## SnSiGe2 [P3m1], +0.75% biaxial strain in the (0001) plane
PBEsol results
lattice constant a: 4.132 Å
lattice constant c: 20.31 Å
density: 4.845 g/cm³
mean distance to the nearest neighbour: 2.483 Å
shortest distance from Sn to its first shell of neighbours: 2.582 Å
longest distance from Sn to its first shell of neighbours: 2.655 Å

## BaGe [Cmcm, orthorhombic], -2% strain applied along the [100] axis
PBE results
lattice constant a: 4.994 Å
lattice constant b: 12.35 Å
lattice constant c: 4.363 Å
density: 5.184 g/cm³
mean distance to the nearest neighbour: 3.063 Å
shortest distance from Ge to its first shell of neighbours: 2.687 Å
experimental value: BaGe (Cmcm): a = 5.062, b = 11.954, c = 4.301 Å (X-ray diffraction, on the paper's own axes)

## YCrO3 [Pnma], -1% biaxial strain in the (001) plane
PBE results
remark: not the ground state
lattice constant a: 5.526 Å
lattice constant b: 7.515 Å
lattice constant c: 5.316 Å
density: 5.683 g/cm³
mean distance to the nearest neighbour: 2.041 Å
shortest distance from Y to its first shell of neighbours: 2.235 Å
experimental value: YCrO3 (orthorhombic perovskite, Pnma): a = 5.519, b = 7.521, c = 5.232 Å (12 K, Pnma setting, neutron powder diffraction, on the paper's own axes); unstrained YCrO3 (perovskite, Pnma): density 5.746 g/cm³ (from unit-cell volume)

## NbBiBa₂O₆ [P4/mmm, tetragonal]
PBEsol results
lattice constant a: 4.272 Å
lattice constant c: 8.528 Å
density: 7.176 g/cm³
mean distance to the nearest neighbour: 2.242 Å